Computed values

CaS in P4/nmm, No. 129, spin-paired calculation / DFT (r2SCAN) / volume: 103.5 Å³/atom; vs experiment: CaS (Fm-3m): volume 23.03 Å³/atom (diffraction)
(112)-oriented BaCdO<sub>2</sub> surface in P4/mmm, No. 123 / DFT (r2SCAN) / specific surface energy: 0.55 J/m^2
VPO<sub>5</sub> in Pmmn, No. 59 / TASK / calculated E<sub>g</sub>,dir^TASK − E<sub>g</sub>,fund^TASK: 0.00 eV
Cu<sub>5</sub>In<sub>3</sub> in Pm, No. 6 / DFT (r2SCAN) / ΔH<sub>f</sub>: 0.03 eV/atom
CrSeI in Pmmn / r2SCAN+rVV10 / modulus of rigidity (G): 21 GPa / modulus of elasticity in tension: 50 GPa
ZnFeAl2Te6 in P2 / r2SCAN+rVV10 / largest local moment: 3.15 μ_B / magnetic polarization J: 0.01 T / abs((N_↑ − N_↓)/(N_↑ + N_↓)) at E<sub>F</sub>: 3 % / min(E<sub>non</sub>-FM) − E<sub>FM</sub>: -62 meV per magnetic atom
BaSr<sub>2</sub>MoSe<sub>6</sub> in P1, No. 1 / DFT (r2SCAN) / volume: 30.1 Å³/atom
CaNi4O6 in Cmcm / r2SCAN+U / largest local moment: 1.46 μ_B / magnetic polarization J: 0.65 T / abs((N_↑ − N_↓)/(N_↑ + N_↓)) at E<sub>F</sub>: 100 % / min(E<sub>non</sub>-FM) − E<sub>FM</sub>: 7 meV per magnetic atom
Mg<sub>3</sub>In<sub>4</sub>Te<sub>9</sub> in C2, No. 5 / r2SCAN+rVV10 / magnetization M: 0.00 μB/atom
SrMn<sub>2</sub>PtTe<sub>6</sub> in C2/m, No. 12 / DFT (r2SCAN) / mass per unit volume: 6.75 g/cm^3 / formation energy with respect to competing phases: 62 meV/atom / cohesion energy: 3.47 eV/atom / density of states at the Fermi energy: 0.31 per eV per atom
Ga2V4S7 in R3m / DFT (r2SCAN) / largest local moment: 2.26 μ_B / magnetic polarization J: 0.00 T / min(E<sub>non</sub>-FM) − E<sub>FM</sub>: -259 meV per magnetic atom
FeScW<sub>2</sub>O<sub>6</sub>F<sub>6</sub> in R3, No. 146 / r2SCAN+U+rVV10 / modulus of rigidity (G): 44 GPa / modulus of elasticity in tension: 90 GPa